First-principles data

Ge1 N4 Si2 in P2₁/m, #11 by PBE+D3(BJ) → computed VBM–CBM gap 3.83 eV
SbAuNAs in R3m, at 3 GPa by DFT-LDA → computed VBM–CBM gap 0.00 eV
T2-MgAl₂C₂ in P-3m1, #164 by HSE06 hybrid DFT → computed VBM–CBM gap 2.52 eV
O5 Ti1 W1 in I4mm, #107, pressurized to 8 GPa by r2SCAN meta-GGA → computed VBM–CBM gap 1.23 eV
Cd1 Se1 Si1 Te2 in R3m, #160, biaxial ε∥ = -3.6%, (0001) plane by r2SCAN+rVV10 → computed VBM–CBM gap 0.00 eV
C7 Ge1 Si7 Sn1 in P3m1, #156, uniaxially strained by -1% along [0001] by DFT-LDA → computed VBM–CBM gap 0.00 eV
Mo1 O5 Re1 in Cc, #9, biaxial ε∥ = +2%, (100) plane by GGA-PBE → computed VBM–CBM gap 0.00 eV
trigonal cesium antimony bromide by HSE06 hybrid DFT → computed VBM–CBM gap 2.59 eV; vs experiment: optical gap 2.52 eV (powder, absorption edge)
wurtzite ZnS in P63mc, -2.4% biaxial strain in the (0001) plane, other dimensions held by GGA-PBE → computed VBM–CBM gap 2.21 eV; vs experiment: unstrained ZnS (2H, P63mc): band gap 3.91 eV (2 K, gap at Gamma)
SnGeSb4Te8, sheet, +1% biaxial strain in its plane by DFT-LDA → computed VBM–CBM gap 0.38 eV
Cd1 Mn1 Te2 in Cmmm, #65 by PBE0 → computed VBM–CBM gap 0.00 eV; vs experiment: Cd1 Mn1 Te2 (alloy, F-43m): band gap 2.2 eV (293 K, optical absorption edge)
Hf2 S3 Se3 Ti1 in Cm, #8 by HSE06 hybrid DFT → computed VBM–CBM gap 0.92 eV
CoTi2O4 in Fd-3m by optB88-vdW → computed VBM–CBM gap 0.00 eV
B2 nickel monoaluminide in Pm-3m, #221, pressurized to 2 GPa by DFT-LDA → computed VBM–CBM gap 0.00 eV; vs experiment: NiAl (CsCl structure, Pm-3m) at ambient pressure: band gap 0 eV (metallic, no gap)
WC-type tantalum arsenide, biaxial ε∥ = +3%, (0001) plane by rSCAN → computed VBM–CBM gap 0.00 eV
Cd1 S4 Se1 Zn4 in R3m, #160, uniaxial ε_[11-20] = -3.6%, ε⊥ = 0 by GGA-PBEsol → computed VBM–CBM gap 1.33 eV
Hf2 La1 Na1 O6 in Fm-3m, #225 by PBE0@PBE → computed VBM–CBM gap 5.65 eV
P4 Si3 in P6₃/m, #176, pressurized to 1.5 GPa by r2SCAN meta-GGA → computed VBM–CBM gap 0.17 eV
SnGeSi6 in Pm by GGA-PBEsol (remark: doubtful: the gap is so narrow that the bands may be crossed or inverted) → computed VBM–CBM gap 0.13 eV
Al3 Ga1 N4 in P3m1, #156 by GW (G₀W₀@PBEsol) → computed VBM–CBM gap 4.64 eV; vs experiment: Al0.75Ga0.25N (alloy, wurtzite, P63mc): band gap 5.25 eV (film, 300 K, deep-UV photoluminescence)
boron nitride (BN) in Fmm2, #42 by GGA-PBEsol → computed VBM–CBM gap 3.30 eV; vs experiment: BN (hexagonal, P63/mmc): band gap 5.8 eV (298 K)
Ti3Hf2Zr3Si8 in Pmm2 by r2SCAN meta-GGA → computed VBM–CBM gap 0.00 eV
Mo1 S4 W1 in P-6m2, #187, sheared by +5.4% between the [1-100] and [0001] axes by GW (G₀W₀@PBE) → computed VBM–CBM gap 1.26 eV; vs experiment: unstrained Mo1 S4 W1 (alloy, P63/mmc): band gap 1.4 eV (photoluminescence at ambient conditions)
hexagonal cesium cadmium bromide by GGA-PBE → computed VBM–CBM gap 2.96 eV; vs experiment: optical gap 4.1 eV (experimental value quoted from earlier work)